Calculated properties

Calculations on WZ aluminum arsenide (-3.6% [0001] uniaxial strain, lateral dimensions fixed) with DD-PBE0 yield a theoretical electronic band gap of 2.02 eV. As measured, unstrained AlAs (F-43m) has a band gap of 2.16 eV.
With r2SCAN, we obtain for CdPt5Sb (space group P4/mmm) a formation energy of -0.31 eV/atom.
With r2SCAN, we obtain for cubic zinc sulphide (+2% [001] uniaxial strain, lateral dimensions fixed) a mean NN distance of 2.349 angstrom, a shortest S–neighbor distance in the first coordination shell of 2.349 angstrom and a distance from sulfur to the furthest atom in its first coordination sphere of 2.349 angstrom.
Calculations on MgY2 (space group P4/mmm) with r2SCAN+SOC yield a density of states within about 0.4 eV of the Fermi energy of 1.234 states/eV per atom.
With AM05, we obtain for Rb2Sc2F4Br3Cl (space group I4mm) (-4.5% biaxial strain in the (001) plane) a theoretical electronic band gap of 3.37 eV.
Calculations on ordered NbSe0.75S0.25 (space group P-6m2) (under an applied pressure of 15 GPa) with PBEsol (remark: without LO-TO splitting) yield a top zone-centre optical mode of 412 cm⁻¹.
With rVV10, we obtain for ordered WSe1.5Te0.5 (space group P-6m2) a V/N of 22.6 Å^3/atom.
Calculations on MgZnHg2S4 (space group I-42m) with TASK yield a hole effective mass (harmonic mean over directions) of 0.443 m_0.